Computed values

* Sr$_2$TiZrO$_6$ (P4/mcc): GGA-PBEsol unit-cell edge length a 5.597 Å, c 8.136 Å, crystallographic density D$_x$ 5.346 g cm⁻³, mean NN distance 2.103 Å
* MoAg (Cmmm): r²SCAN mean density of states in a window of roughly ±0.2 eV centred on E$_F$ 0.640 states/eV per atom, avg. Fermi velocity v$_F$ 6.106 10⁵ m/s
* Li$_3$Pb (Fm-3m), on the lattice of Li3Ge: PET-OMAD-S (machine-learned potential) bulk modulus K 56 GPa
* delafossite copper indium oxide, +2.25% biaxial strain in the (11-20) plane: r²SCAN (remark: without LO-TO splitting) ω$_{max}$(Γ) 633 cm^-1 [experimental value: unstrained CuInO2 (3-layer polytype, R-3m): highest zone-centre phonon = 678 cm⁻¹ (powder, Raman)]
* Pb$_2$SSe (R-3m): LDA volume 26.8 Å3/atom
* PbZrBr$_6$, nanosheet, +1.5% biaxial strain in its plane: HSE06@PBE ionisation energy 7.67 eV
* PtNiSi$_4$ (R-3m): GGA-PBEsol mean density of states in a window of roughly ±0.2 eV centred on E$_F$ 0.326 states/eV per atom
* manganous sulfide (Cmc2$_1$): GGA-PBE maximum site-projected spin moment 3.813 μB [experimental value: MnS (α, Fm-3m): ordered moment = 5 μB (for Mn, low temperature, neutron diffraction)]
* hcp zinc metal: vdW-DF mean density of states in a window of roughly ±0.2 eV centred on E$_F$ 0.203 states/eV per atom, avg. Fermi velocity v$_F$ 13.39 10⁵ m/s
* Pb$_3$SSe$_2$ (Immm), +2.4% biaxial strain in the (001) plane, other dimensions held: GGA-PBE mean NN distance 3.089 Å, shortest center-to-vertex distance in the S coordination polyhedron 3.053 Å, maximum first-shell S–neighbour separation r$_{max}$ 3.152 Å
* Cu$_6$SbAsS$_8$ (Pm), -2.4% biaxial strain in the (100) plane: GGA-PBE unit-cell edge length a 6.349 Å, cell length b 7.375 Å, c 6.392 Å, crystallographic density D$_x$ 4.629 g cm⁻³, mean NN distance 2.283 Å, shortest center-to-vertex distance in the Cu coordination polyhedron 2.267 Å
* rock-salt tantalum(IV) carbide (Fm-3m): GGA-PBE volume 11.2 Å3/atom [experimental value: volume = 11.04 Å³/atom (diffraction)]
* HfCr$_4$C$_5$ (R-3m): GGA-PBE degree of spin polarisation around E$_F$ 37.18 %, maximum site-projected spin moment 1.940 μB
* gallium mononitride (P6$_3$/mmc): LDA enthalpy of formation -0.35 eV/atom [experimental value: GaN (P63mc): formation enthalpy = -37.7 kcal/mol (N2 equilibrium pressure)]
* Ir4Pd4GeSi7 (Pm), +1.5% shear strain between [010] and [001]: r²SCAN mean NN distance 2.411 Å, shortest center-to-vertex distance in the Pd coordination polyhedron 2.410 Å, maximum first-shell Pd–neighbour separation r$_{max}$ 3.038 Å
* tin(IV) oxide (Pbcn), on the lattice of TiO2: PBEsol0 theoretical smallest direct gap 5.002 eV [experimental value: SnO2 (Pbcn): band gap = 3.74 eV (film, optical transmission)]